compound & symmetry & system & expt. & functional & result \\
\hline
PbSi$_{3}$O$_{8}$ & Immm, #71 & - & - & PBE0 & mean atomic volume 9.2 Å^3/atom \\
ordered SnSe$_{0.5}$S$_{1.5}$ & R$\bar{3}$m, #166 & - & - & r²SCAN & heat of formation -0.47 eV/atom \\
wurtzite silver monoiodide & - & - & volume = 34.03 Å³/atom (diffraction) & r2SCAN+rVV10 & mean atomic volume 34.8 Å^3/atom \\
CsCl-type MgRh & Pm-3m & - & - & r²SCAN & lowest principal value of ρ$_{e}$-ph at 300 K from the r2SCAN functional 4.39 μΩ cm; resistivity anisotropy ρ$_{max}$/ρ$_{min}$ (r2SCAN) 1; phonon-limited resistivity at 77 K from the Ziman formula (r2SCAN) 0.77 μΩ cm; phonon-limited (1/ρ)(dρ/dT) at T = 300 K from r2SCAN 0.357 % per K; r2SCAN Drude scattering time τ at 300 K 21.5 fs; ħω_p (r²SCAN) 7.21 eV \\
KAgF4 & C2/m & - & - & HSE06, on the structure from r2SCAN & optical dielectric constant ε$_{∞}$ calculated with HSE06 2.27 \\
TlLaSnCl6 & P3 & - & - & r2SCAN+rVV10 & calculated electronic band gap 3.33 eV \\
TlSeH & P2$_{1}$/m, #11 & - & - & r²SCAN & volumetric mass density 6.41 g/cm^3; formation energy ΔE$_{cp}$ relative to the most competing phases -3 meV atom⁻¹; cohesive energy 2.57 eV/atom \\
CuLa$_{3}$Br$_{3}$ & Pm$\bar{3}$m, #221 & - & - & r2SCAN+rVV10 & mean atomic volume 31.7 Å^3/atom \\
In$_{3}$Sr & P6$_{3}$/mmc, #194 & compare: mixture & - & PBEsol against the same mixture & PBEsol energy relative to the mixture of competing phases 14 meV atom⁻¹ \\
Sn$_{2}$Zr$_{5}$N$_{3}$ & R$\bar{3}$m, #166 & - & - & r2SCAN+rVV10 & free-carrier plasma frequency along the direction where it is highest 4.75 eV; ħω_p,max − ħω_p,min 1.90 eV \\
potassium metaphosphate & R3m, #160 & - & KPO3 (phase not stated): density = 2.39 g/cm³ & HSE06 & calculated minimum direct band gap 5.23 eV; volumetric mass density 2.15 g/cm^3; formation energy ΔE$_{cp}$ relative to the most competing phases 296 meV atom⁻¹ \\
MgCaAsI & R$\bar{3}$m, #166 & - & - & HSE06+D3 & mean atomic volume 27.9 Å^3/atom \\
NaBa & Pm-3m & - & - & PBEsol with the coupling to phonons & Sommerfeld coefficient 8.61 mJ/(mol K²) \\
Mg3Ge & Fm-3m & - & - & PBEsol & calculated electronic band gap 0.00 eV \\
Cs2MoO2F4 & Cm & - & - & DD-r2SCANH with spin-orbit coupling & DD-r2SCANH minimum direct gap minus fundamental gap 0.03 eV \\
Bi$_{2}$IrRhZr$_{2}$ & P$\bar{4}$m2, #115 & - & - & r2SCAN+D4 & electron effective mass for density of states calculations 0.30 m₀; minimum interband spacing to the next-higher band over near-edge electron states 0.25 eV; lightest principal electron mass 0.32 m₀; electron effective mass in the heaviest direction 0.37 m₀; energy separation to the next conduction band at the CBM 0.34 eV; valence-band DOS effective mass 1.67 m₀ \\
MnTcAs & P$\bar{6}$2m, #189 & - & - & r²SCAN & heat of formation -0.30 eV/atom \\
LuCsO$_{2}$ & I$\bar{4}$2d, #122 & - & - & r²SCAN & total (electronic + ionic) dielectric constant 9.4 \\
Ni$_{2}$KAs & P6$_{3}$/mmc, #194 & - & - & r²SCAN & net magnetization 0.00 μB per atom \\
B1 yttrium monosulphide & - & - & superconducting temperature = 2.8 K (single crystal, specific heat jump) & anisotropic Eliashberg theory in PBEsol & anisotropic Eliashberg T$_{c}$ 2.9 K \\
BP$_{5}$ & Amm2, #38 & - & - & r²SCAN & heat of formation -0.03 eV/atom \\
AlBe$_{3}$AgS$_{5}$ & P31m, #157 & - & - & HSE06 & calculated electronic band gap 3.26 eV \\
LiPt3B & P-62m & - & - & r²SCAN & net magnetization 0.00 μB per atom \\
Co$_{2}$LiKO$_{4}$ & R$\bar{3}$m, #166 & - & - & r2SCAN+rVV10 & mean atomic volume 9.3 Å^3/atom \\